Compound & Symmetry & System & Theory & Remark & Result & measured \\
\hline
LaW2SiGeC & P4mm & on the lattice of LaCr2SiGeC & PET-OMat-S (machine-learned potential) & - & elastic constant C44 111.8 GPa; Poisson's ratio (Hill average) 0.298; longitudinal speed of sound in a polycrystal 6.100 km/s; transverse speed of sound in a polycrystal 3.272 km/s; elastic Debye temperature 440.6 K & - \\
HgO & P3221 & +1% uniaxial strain along [11-20] & HSE06+D3 & - & calculated smallest direct gap 2.827 eV; energy relative to the unstrained cell 0.102 meV/atom; uniaxial stress, positive in tension 0.335 GPa & - \\
PbSrGe$_2$O$_6$ & Fm$\bar{3}$m, #225 & uniaxially strained by +0.75% along [111] & SevenNet-0 (machine-learned potential) & - & energy relative to the unstrained cell 0.580 meV/atom; uniaxial stress, positive in tension 2.118 GPa & - \\
beta-GaS & P6$_3$/mmc, #194 & - & HSE06+D3 & - & calculated smallest direct gap 2.805 eV; hole mass (harmonic mean over directions) 0.537 m_e & smallest direct gap 3.05 eV \\
LiRuO3 & R3c & - & RPA@r²SCAN & - & energy of formation -1.28 eV/atom & - \\
ordered Cd$_{0.8}$Hg$_{0.2}$Se$_{0.4}$Te$_{0.6}$ & R3m, #160 & - & r²SCAN+D4 & doubtful: it includes the strain energy of another functional's geometry & energy of formation -0.52 eV/atom & - \\
ZnFe$_2$Si & P4/mmm, #123 & - & vdW-DF2 & - & density of states within about 0.2 eV of the Fermi level 0.883 states/eV per atom; mean Fermi velocity 2.830 10⁵ m/s; spin polarisation near the Fermi level -67.63 %; largest spin moment on one atom 0.707 μB & - \\
ordered GaTeCl$_{0.5}$Br$_{0.5}$ & Cm, #8 & constrained to the Al$_2$Te$_2$ClBr lattice & MS-PBEl & - & hole mass (harmonic mean over directions) 0.420 m_e & - \\
NpO$_2$F$_2$ & R$\bar{3}$m, #166 & uniaxially strained by +1% along [11$\bar{2}$0] & rVV10 & - & largest spin moment on one atom 0.785 μB; energy relative to the unstrained cell 0.587 meV/atom; uniaxial stress, positive in tension 1.218 GPa & - \\
CrMo$_2$WC$_4$ & Amm2, #38 & - & r2SCAN & - & volume 9.9 Å³/atom & - \\
MoTi$_5$CrN$_7$ & R3m, #160 & - & HSE06 & - & net moment 0.17 μB/atom & - \\
ordered La$_2$Hf$_{0.5}$Zr$_{0.5}$O$_5$ & Amm2, #38 & - & MACE-MPA-0 (machine-learned potential) & without LO-TO splitting & top optical phonon 655 cm-1 & - \\
Zn2Gd & Fd-3m & +2% uniaxial strain along [110] & PBEsol & - & density of states within about 0.2 eV of the Fermi level 0.646 states/eV per atom; largest spin moment on one atom 6.821 μB; energy relative to the unstrained cell 2.437 meV/atom; uniaxial stress, positive in tension 2.092 GPa & - \\
Al$_3$Cu$_2$Pd & P4/mmm, #123 & under biaxial strain of +1.6% in the (001) plane & PBEsol & - & volume 13.5 Å³/atom & - \\
C$_6$H$_8$I$_4$Hg$_2$N$_2$ & P$\bar{1}$, #2 & - & HSE06+D3(BJ) & - & calculated smallest direct gap 3.381 eV; shear modulus (Hill average) 4.76 GPa; Young's modulus (Hill average) 12.35 GPa; Poisson's ratio (Hill average) 0.297 & - \\
Bi$_2$Sr$_3$Se$_6$ & R$\bar{3}$m, #166 & - & MACE-MPA-0+D3(BJ) (machine-learned potential) & - & bulk modulus 43 GPa & - \\
PdCu4 & P42/m & -2.4% biaxial strain in the (001) plane & PBEsol & - & density of states within about 0.4 eV of the Fermi level 0.339 states/eV per atom; energy relative to the unstrained cell 7.597 meV/atom; mean in-plane stress, positive in tension -3.990 GPa & - \\
Mg$_3$SSe$_2$ & Immm, #71 & - & LDA & doubtful & hole mass (harmonic mean over directions) 0.737 m_e & - \\
IrCa$_3$O$_6$ & Fm$\bar{3}$m, #225 & - & AM05 & doubtful & volume 13.4 Å³/atom & - \\
C$_6$H$_8$N$_{10}$O$_{10}$ & P$\bar{1}$, #2 & - & r²SCAN+D4 & - & calculated band gap 2.69 eV & - \\
TlCs$_3$F$_6$ & I4/mmm, #139 & - & DD-RSH-CAM & - & calculated smallest direct gap 9.302 eV; median energy of the optical transitions 18.55 eV & - \\
V$_2$HfN & P4/nmm, #129 & - & PET-OMAD-S (machine-learned potential) & without LO-TO splitting & top optical phonon 537 cm-1 & - \\
NiCoGe$_2$ & P2$_1$/m, #11 & - & PBEsol & - & density of states within about 0.2 eV of the Fermi level 0.559 states/eV per atom & - \\
TeSe & P1 & -0.5% uniaxial strain along [100] & HSE06+D3 & - & volume 31.4 Å³/atom & - \\
Cu$_2$SiSe$_3$ & P2$_1$/c, #14 & under biaxial strain of -1.5% in the (001) plane & r2SCAN & - & hole mass (harmonic mean over directions) 1.031 m_e & - \\
CdBe2S3 & Cc & - & PBEsol & - & volume 17.1 Å³/atom & - \\
Ni$_2$Pt$_5$Co$_2$Mn & P2/m, #10 & - & SevenNet-0 (machine-learned potential) & without LO-TO splitting & top optical phonon 218 cm-1 & - \\
Al$_2$NiCo$_2$ & R3m, #160 & - & PET-OMat-S (machine-learned potential) & - & shear modulus (Hill average) 63.99 GPa; Young's modulus (Hill average) 169.1 GPa; elastic constant C11 289.6 GPa; elastic constant C12 105.0 GPa; elastic constant C13 81.78 GPa; elastic constant C33 302.3 GPa & - \\
Ga2Te5 & I4/m & - & r2SCAN & - & volume 32.7 Å³/atom & - \\
GaPt$_2$Mg & Fm$\bar{3}$m, #225 & - & MS1 & - & volume 14.7 Å³/atom & - \\
Re$_2$YLaCSi$_2$ & Cm, #8 & constrained to the LaYFe$_2$CSi$_2$ lattice & r2SCAN & - & density of states within about 0.2 eV of the Fermi level 0.481 states/eV per atom & - \\
GaPt$_2$Li$_2$ & Immm, #71 & - & PET-MAD-S 1.6 (machine-learned potential) & - & energy of formation -0.65 eV/atom & - \\